First-principles data

r²SCAN+U+rVV10 run on MnNi2O6 [P-31m] finished: cell volume per atom = 9.9 Å3/atom
DFT-r2SCAN run on LaF2 [I4/mmm] finished: cell volume per atom = 16.8 Å3/atom
DFT-r2SCAN run on Au5Cr [C2/m] finished: cell volume per atom = 17.2 Å3/atom
r²SCAN+rVV10 run on Ge7S12F4 [P-4] finished: cell volume per atom = 21.5 Å3/atom
r²SCAN+rVV10 run on BiAu2AgO [Imma] finished: cell volume per atom = 21.1 Å3/atom
DFT-r2SCAN run on MoPO4 [Pnma] finished: cell volume per atom = 11.1 Å3/atom
DFT-r2SCAN run on W3B [R-3c] finished: cell volume per atom = 13.8 Å3/atom
DFT-r2SCAN run on MnLiTe2 [P-31m] finished: cell volume per atom = 23.4 Å3/atom
DFT-r2SCAN run on NbOsO4 [P21212] finished: cell volume per atom = 11.0 Å3/atom
DFT-r2SCAN run on Rh3Fe2Sr2B4 [Fmmm] finished: cell volume per atom = 13.6 Å3/atom
DFT-PBEsol run on Be12Ta3Mg2C10 [P4/mmm] finished: cell volume per atom = 8.3 Å3/atom
HSEsol run on SnCu3Li5Na6Te9 [C2221] finished: cell volume per atom = 24.8 Å3/atom
DFT-r2SCAN run on LaV3SiBi [Pmmn] finished: cell volume per atom = 20.8 Å3/atom
DFT-HSE06 run on GaFe2O4 [P4122] finished: cell volume per atom = 10.5 Å3/atom
DFT-r2SCAN run on MgSiO3 [P21] finished: cell volume per atom = 13.6 Å3/atom; vs experimental value: MgSiO3 (Pbca): volume 10.40 Å³/atom (diffraction)
r²SCAN+rVV10 run on Mg4InPSe4 [I4/mmm] finished: cell volume per atom = 24.1 Å3/atom